Computed values

* TlLiOS [P4/nmm]: PBE+D3(BJ) (remark: without LO-TO splitting) maximum zone-center phonon frequency (no LO-TO splitting) 501 cm^-1
* tetragonal PbTiO3 [P4mm], -1.6% uniaxial strain along [001]: DFT-PBE (remark: without LO-TO splitting) maximum zone-center phonon frequency (no LO-TO splitting) 743 cm^-1; vs measured: unstrained PbTiO3 (tetragonal perovskite, P4mm): highest zone-centre phonon = 626.8 cm⁻¹ (ceramic, 300 K, unpolarised Raman)
* Mo1 Te2, ultrathin sheet, uniaxially strained in-plane by +1.6%, normal to a shortest lattice vector: Stillinger-Weber (force field) (remark: without LO-TO splitting) maximum zone-center phonon frequency (no LO-TO splitting) 331 cm^-1
* RbNaSe [F-43m]: MACE-MPA-0 (machine-learned potential) (remark: without LO-TO splitting) maximum zone-center phonon frequency (no LO-TO splitting) 114 cm^-1
* Cu1 Ga2 Na1 O4 [P-6m2]: MACE-MPA-0 (machine-learned potential) (remark: without LO-TO splitting) maximum zone-center phonon frequency (no LO-TO splitting) 671 cm^-1
* SrFe2HfO6 [P4/mmm]: MACE-MPA-0 (machine-learned potential) (remark: without LO-TO splitting) maximum zone-center phonon frequency (no LO-TO splitting) 683 cm^-1
* Al3 Cu1 Pt1 [I4mm]: PET-OMat-S (machine-learned potential) (remark: without LO-TO splitting) maximum zone-center phonon frequency (no LO-TO splitting) 303 cm^-1
* ordered Hg0.5Zn0.5Te [P3m1]: DFT (LDA) (remark: without LO-TO splitting) maximum zone-center phonon frequency (no LO-TO splitting) 181 cm^-1